Calculated properties

Within r2SCANh, calcium carbide-III is found to have a calculated direct band gap of 3.90 eV, a crystallographic density D_x of 2.20 g/cm3 and a decomposition energy (negative if stable) of 78 meV atom⁻¹. When CaC2 (C2/m) is measured, the density is 2.17 g/cm³ (III, X-ray density).

Within HSE06, orthorhombic bismuth pyrotitanate (Bi2Ti2O7) (space group Ima2) is found to have a calculated direct band gap of 3.97 eV and a calculated energy gap including spin-orbit interaction of 3.42 eV. Experimentally, Bi2Ti2O7 (Fd-3m) has a band gap of 3.0 eV and a band gap of 2.9 eV (powder).

Within HSE06, double perovskite La2CuRhO6 is found to have a calculated direct band gap of 0.91 eV.

rhombohedral yttrium oxyfluoride was studied in HSE06, where its calculated direct band gap equals 6.64 eV. In the lab, YOF (R-3m) shows a band gap of 7.2 eV (powder).

Within HSE06, CaNb2O4 (space group Pbcm) is found to have a calculated direct band gap of 2.36 eV.

Within HSE06, monoclinic Cr2Te4O11 (space group P2_1/c) is found to have a calculated direct band gap of 3.72 eV and a calculated energy gap including spin-orbit interaction of 3.61 eV.

monoclinic YbMgHf2S6 (space group C2/m) was studied in HSE06, where its calculated direct band gap equals 1.27 eV and its calculated energy gap including spin-orbit interaction equals 0.69 eV.

CaSiN2 (space group I-42d) was studied in HSE06, where its calculated direct band gap equals 5.58 eV. Experimentally, CaSiN2 (orthorhombic, Pbca) has an optical gap of 4.16 eV (approximate value, diffuse reflection spectrum).

Within HSE06, orthorhombic potassium trifluorostannate(II) (KSnF3) (space group P2_12_12_1) is found to have a calculated direct band gap of 4.55 eV and a calculated energy gap including spin-orbit interaction of 4.29 eV.

triclinic Ag8In8AsTe7S7At (space group P1) (non-spin-polarized) was studied in HSEsol, where its calculated direct band gap equals 0.89 eV and its crystallographic density D_x equals 5.79 g/cm3.

tetragonal magnesium gallate (MgGa2O4) (space group P4_122) was studied in r2SCANh, where its calculated direct band gap equals 4.80 eV, its crystallographic density D_x equals 5.40 g/cm3 and its decomposition energy (negative if stable) equals -53 meV atom⁻¹. Experimentally, MgGa2O4 (spinel, Fd-3m) has a density of 5.317 g/cm³ (single crystal, X-ray density).

orthorhombic Sr2PdO3 (space group Pmm2) was studied in HSE06, where its calculated direct band gap equals 2.02 eV and its calculated energy gap including spin-orbit interaction equals 1.75 eV.